When PoO2 (Fm-3m) is calculated with r²SCAN, the calculated least direct gap with spin-orbit coupling is 2.90 eV.

We ran r²SCAN on ZnHfN2 (I4_1/amd, no. 141) and found that its calculated least direct gap with spin-orbit coupling is 2.08 eV.

We ran r²SCAN+rVV10 on AgTaO(SeO3)2 (Cmcm, no. 63) and found that its calculated least direct gap with spin-orbit coupling is 2.43 eV. Experimentally, it has a band gap of 3.55 eV (powder, 295 K, diffuse reflectance).